Calculated properties

With DFT-PBE, we obtain for Pt2Pd2GeSi3 (space group Pm) (-4.5% biaxial strain in the (001) plane) a density of states within about 0.2 eV of the Fermi energy of 0.303 states/eV per atom.
With DFT-PBE, we obtain for platinum bismuth antimonide (Pt4Bi7Sb) (space group R3) an average volume per atom of 26 Å³ per atom.
Calculations on hafnium zirconium titanium oxide (Hf2ZrTiO8) (space group Pmm2) (at 3 GPa) with DFT (r2SCAN) (remark: doubtful) yield an effective mass of electrons of 3.32 m0.
With DFT-PBEsol, we obtain for hafnium osmium silicide (HfOsSi) (space group P-62m) (+1.2% uniaxial strain along [11-20]) an average volume per atom of 15 Å³ per atom.
With TPSS, we obtain for WTaSe3Te (space group P3m1) (-0.8% uniaxial strain along [11-20]) a computed band-gap energy of 0.0 eV.
With Stillinger-Weber (force field), we obtain for CdHg3Se2Te2 (space group Pm) a lowest ω_opt(Γ) (< 0 if imaginary) of 41.71 1/cm.
Calculations on the Zr-Cu compound Zr3Cu (space group Pm-3m) with PW91 yield a density of states within about 0.2 eV of the Fermi energy of 1.255 states/eV per atom and an average electron speed at the Fermi level of 2.880 10⁵ m/s.
Calculations on mercury fluoride (HgF) (space group I4/mmm) with hybrid DFT (HSE06) yield a computed band-gap energy of 1.9 eV.
Calculations on lanthanum vanadium selenide (LaVSe4) (space group P-6m2) with r²SCAN+rVV10 (remark: doubtful) yield a density of states at the Fermi level of 0.547 states/eV per atom.
With DFT-PBEsol, we obtain for the Au-Ni-Sn compound Au2NiSn (space group Fm-3m) a lowest ω_opt(Γ) (< 0 if imaginary) of 91.82 1/cm.
Calculations on Ti2CN (space group P-3m1) (on the lattice of Zr2CN) with DFT (r2SCAN) yield a density of states within about 0.2 eV of the Fermi energy of 0.506 states/eV per atom and an average electron speed at the Fermi level of 3.129 10⁵ m/s.
Calculations on cesium silver oxide (CsAgO) (space group I4/mmm) (started as I4/m) with HSE06@PBE yield a computed minimum vertical band gap of 2.904 eV.
Calculations on MnFe2PdNi12 (space group R-3m) with DFT-PBE yield a density of states within about 0.4 eV of the Fermi energy of 1.030 states/eV per atom, a spin polarization near E_F of -42.19 % and a maximum local spin moment of 2.998 Bohr magnetons.
Calculations on zirconium nitride (ZrN) (space group F-43m) with PW91 yield a density of states within about 0.2 eV of the Fermi energy of 0.364 states/eV per atom and an average electron speed at the Fermi level of 6.454 10⁵ m/s.
Calculations on orthorhombic NaOH (-1.5% uniaxial strain along [100]) with DFT-PBE yield a maximum distance from Na to its first-shell neighbors of 2.433 Å and an average transverse strain of 0.387 %.
Calculations on the Ag-Cu-Al compound Ag3Cu3Al2 (space group R-3m) with PET-OMat-S (machine-learned potential) yield an E_f of -0.1 eV/atom.
With DFT-PBE, we obtain for LiCdPO4 (space group I-4) (+1.6% biaxial strain in the (110) plane) an average volume per atom of 14 Å³ per atom. Experiment gives unstrained LiCdPO4 (Pna21) a volume of 11.54 Å³/atom (diffraction).
With DFT (LDA), we obtain for lithium tantalum niobium oxide (Li3TaNb2O9) (space group Cm) an average volume per atom of 12 Å³ per atom.
With PBE+U, we obtain for copper nickel fluoride (Cu2NiF4) (space group Imma) an E_f of -1.6 eV/atom.
Calculations on the Ni-Au compound Ni3Au (space group Pm-3m) with DFT-PBEsol (remark: doubtful) yield an average electron speed at the Fermi level of 1.954 10⁵ m/s.
With PET-OMAD-S (machine-learned potential), we obtain for scandium gallium oxide (ScGaO3) (space group R3c) (on the lattice of InGaO3) a bulk elastic modulus of 144 GPa.
Calculations on Ba2BiTaO6 (space group P4/mmm) (on the lattice of Sr2BiTaO6) with DFT (r2SCAN) yield a density of states within about 0.2 eV of the Fermi energy of 0.092 states/eV per atom.
Calculations on calcium strontium ruthenium oxide (CaSrRu2O6) (space group Amm2) with MACE-MPA-0 (machine-learned potential) yield a Hill shear modulus of 67.12 GPa, a Hill-averaged Young's modulus of 175.3 GPa, a ν (Hill average) of 0.306, an isotropic aggregate V_P of 6.399 km/s, a shear sound speed (polycrystalline) of 3.382 km/s and a Debye characteristic temperature from elastic data of 490.9 K.
Calculations on TaSTe (space group P-6m2) with hybrid DFT (HSE06) yield a computed band-gap energy of 0.0 eV.